First-principles data

[HSE06] Zn2(BO3)(OH) (space group #4): calculated band gap = 5.03 eV; vs experimental value: band gap 5.33 eV (powder, 295 K, diffuse reflectance)
[PBE] B19 Mg0.5Cd0.5(011) slab: surface energy = 0.56 J/m2
[r2SCAN+rVV10] Cs2PtAs2 (space group Cmcm): volume = 33.1 Å³/atom
[r2SCAN] LaAl4C3N (space group #8): net magnetic moment = 0.00 μB/atom